Calculated properties

TlAuS₂ (I-42d) by optB86b-vdW → atomic volume 26 Å³ per atom
La₂BeSiO₆ (Fm-3m) by an optimally tuned hybrid (PBE-based) → tuned percentage of short-range HF exchange 27.2 %, Wannier spread Ω of the orbital used for tuning 1.34 Å²
FeCoB₂ (Pmn2₁) by r2SCAN meta-GGA → theoretical density 7.23 g cm⁻³, decomposition energy ΔEd (compound minus competing phases) 34 meV per atom, cohesion energy 5.69 eV per atom, DOS at the Fermi level 0.46 per eV per atom
Sc₃ZrN₄ (Cmmm) by r2SCAN meta-GGA → current spin polarization (I_maj − I_min)/(I_maj + I_min) 0.00 %, lowest Drude plasma frequency in any crystal direction 4.92 eV, maximum plasma frequency over all directions 5.15 eV, ρλ figure of merit 16.7 10⁻¹⁶ Ω m², best-axis ρλ product 16.2 10⁻¹⁶ Ω m², ρ × λ (worst-case axis) 17.7 10⁻¹⁶ Ω m²
LaCuSi₂ (Cmcm) by r2SCAN meta-GGA → α²F-weighted log-average phonon energy from r2SCAN 15.3 meV, clean-limit London penetration depth 68 nm, ξ0 (clean limit, r2SCAN) 2396 nm, electron–phonon coupling constant times mean square phonon energy in r2SCAN 190 meV²
Cu₃Au₃Nb₂Se₈ (R3m) by HSE06 hybrid DFT → net magnetization 0.0 μB per atom
ZnIn₂SnO₆ (R3) by r2SCAN meta-GGA → formation energy per atom -1.8 eV per atom
CaPb₄Se₅ (I4/m), temperature: 600, bands: hse06, carriers: holes, doping: 19 by perturbation theory (r2SCAN) → high-frequency dielectric constant used as input to AMSET 13.2
AgGaSi2As4 (I-4), (102) surface by r2SCAN meta-GGA → surface energy γ 0.6 J/m2
Re₃Ni (Pm-3m) by r2SCAN meta-GGA → G 164 GPa, E 427 GPa
SiPS (Pnna) by r2SCAN meta-GGA → net magnetization 0.0 μB per atom
CaSn₄Te₅ (I4/m), temperature: 300 by r2SCAN+rVV10 → lattice thermal conductivity along the most conductive direction at 300 K (BTE, r2SCAN) 1.78 W/(m K), direction-averaged phonon thermal conductivity of the isotopically pure crystal at 300 K from the Boltzmann transport equation with r2SCAN 1.38 W/(m K), four-phonon scattering fraction for heat-carrying modes at 300 K from the Boltzmann transport equation with r2SCAN 28.3 %, mean free path above which phonons carry half of the heat at 300 K (Boltzmann transport, r²SCAN) 3.9 nm, r2SCAN-BTE κl ∥ a at 300 K 1.17 W/(m K), lattice thermal conductivity along the b axis at 300 K (BTE, r2SCAN) 1.17 W/(m K)
HfTi3N5 (Cm) by r2SCAN meta-GGA → B0 161 GPa
Ba₃Bi₂O (Cmcm) by r2SCAN+rVV10 → B0 33 GPa
Sr₃Sc₄O₈ (R-3m) by r2SCAN meta-GGA → net magnetization 0.0 μB per atom
ScBe₂(10-11) surface (P6/mmm) by r2SCAN meta-GGA → work function Φ 3.4 eV
HfVO₃ (R3c) by r2SCAN+U → atomic volume 12 Å³ per atom
Lu₂HfS₅ (C2/m), temperature: 300 by r2SCAN+rVV10 → κph ∥ c (300 K, BTE, r2SCAN) 6.11 W/(m K)
ZnHf₂S₄ (Fd-3m) by r2SCAN meta-GGA → width of the transparency window above the lowest plasmon 1.01 eV, mean absorption cross section per unit volume of a small sphere in water at wavelengths from 700 to 1350 nm 29.9 μm² per μm³
c-boron nitride, temperature: 300, carriers: holes, doping: 19 by r2SCAN meta-GGA → thermoelectric power factor (PF) anisotropy ratio, best/worst axis, with hole doping optimized for the best axis (AMSET, T = 300 K) 1.0, figure of merit zT at 300 K and optimal hole doping, using an assumed value of κl 0.88, deformation potential constant for holes 4.1 eV, high-frequency dielectric constant used as input to AMSET 4.5, relative permittivity εr (static, AMSET input) 6.9
zirconium sulfocarbide MAX phase (P6₃/mmc) by DFT (PBEsol) → atomic volume 15 Å³ per atom; vs experimental value: volume = 15.12 Å³/atom (diffraction)
NiCrTiS₄ (Imma) by r2SCAN meta-GGA → theoretical density 3.97 g cm⁻³, decomposition energy ΔEd (compound minus competing phases) 4 meV per atom, cohesion energy 4.64 eV per atom, DOS at the Fermi level 0.12 per eV per atom
LiYBi2 (P4/nmm), (111) surface by r2SCAN meta-GGA → surface energy γ 0.7 J/m2
MnPtAs (F-43m) by r2SCAN meta-GGA → width of the hyperbolic energy window 0.00 eV, C*ab 5, L* 69, CIELAB red–green component -3, CIELAB yellow-blue coordinate b* -5, minimum plasma energy over polarizations 4.65 eV